Simulation summary

InAl3P3As (space group Pmm2) by PET-OMat-S (machine-learned potential) → formation energy -0.5 eV per atom
β-Nb2N by LDA → formation energy -1.2 eV per atom [experiment: formation enthalpy = -255.6 kJ/mol (298.15 K, combustion bomb calorimetry)]